formula  symmetry  system  functional  remark  computed bandgap energy [eV]  experiment
MgCl2  P42/mnm  -  PBEsol+D3  -  4.7  MgCl2 (R-3m): band gap 7.5 eV (estimated from Cl K X-ray emission and absorption spectra)
Hf1 N4 Ta1 Zr2  P4mm  -  LAK  -  0.0  -
C10 Ge1 Si8 Sn1  Pm  sheared by +3.6% between the [001] and [010] axes  GFN1-xTB (tight binding)  -  2.0  -
InAlO3  R3c  -  DFT (PBE)  -  2.5  -
Al2 S1 Se1  P-6m2  (0001) biaxial strain, ε = -1.2%  DFT-LDA  -  1.2  -
Al1 As1 B1 N1  R3m  (0001) biaxial strain, ε = -0.75%  r2SCAN meta-GGA  -  0.5  -
TiWO5  Amm2  +1.2% biaxial strain in the (010) plane  r2SCAN meta-GGA  -  0.0  -
Ba3 O9 Ti2 Zr1  Cmmm  -1.5% uniaxial deformation along [100]  LAK  -  2.6  -
LiLaV2O7  I-4m2  on the lattice of LiLaNb2O7  PBEsol+U  -  0.7  -
Al5 As5 Ga1 P1  Cm  -  HSE06@PBE  -  2.0  -
WS2  -  sheet, -0.5% uniaxial strain along a shortest lattice vector  GFN1-xTB (tight binding)  -  2.2  -
KCrAs2O7  C2  -3% biaxial strain in the (001) plane  DFT (PBEsol)  doubtful: the cells may differ in a second way, such as a distortion that only some of them made, so their differences needn't come from the stated change  1.3  -
BiYO2Te  I4mm  -  HSE06@PBE  -  1.6  -
In6P4SbAs  Cm  -  PBE0  -  1.6  -
A-lanthanum oxide  -  -  GW (G₀W₀@PBE)  -  5.2  band gap 5.5 eV (optical edge)
Co2 Fe1 Pt4  R-3m  -  DFT (PBEsol)  -  0.0  -
InAlP2  P-4m2  -3% uniaxial strain along [001]  B3PW91  -  2.8  Al0.5In0.5P (alloy, F-43m): smallest direct gap 2.61 eV (film, 6e+17 carriers per cm³, p-type cladding layer in laser structure, photoreflectance)
BiInSe3  -  sheet, +1.6% biaxial strain in its plane  HSE06@PBE  -  1.5  -
N8 Sn1 Ti5  R-3m  -  DFT-LDA  -  0.7  -
Bi1 Sb1 Te3  R3m  -  vdW-DF-C09  doubtful: the gap is so narrow that the bands may be crossed or inverted  0.1  -
Mo3 Te8 W1  P-6m2  -3% uniaxial deformation along [11-20]  r2SCAN meta-GGA  -  0.8  -
SnMgS2  P4mm  -  vdW-DF-cx  -  0.4  -
O6 Si1 Sn1 Zn2  R3  (11-20) biaxial strain, ε = +1%  DFT (PBEsol)  -  1.9  -
Mo1 N6 W5  P-6m2  -  DFT (PBE)  -  0.0  -
Mg2CdPAs  P3m1  -1.2% biaxial strain in the (0001) plane  r²SCAN+D4  -  0.9  -
Mo1 Se2 Te2 W1  P21/m  +1.5% uniaxial deformation along [100]  DFT-LDA  -  0.0  -
InSbSTe2  -  sheet  HSEsol  -  0.6  -
SiCO4  Cmmm  at 8 GPa  GW (G₀W₀@PBE)  -  3.7  -
Mg1 O4 Sn1 Zn2  C2/m  P = 4 GPa  HSE06@PBE  -  1.5  -
O8 Ti3 Zr1  C222  (100) biaxial strain, ε = +2.4%  WC  -  2.3  -
cubic calcium fluoride  -  +1% uniaxial deformation along [001]  DFT (PBEsol)  -  7.1  unstrained CaF2 (Fm-3m): band gap 11.8 eV
Co2 Pd1  P63/mmc  -  DFT (PBEsol)  -  0.0  -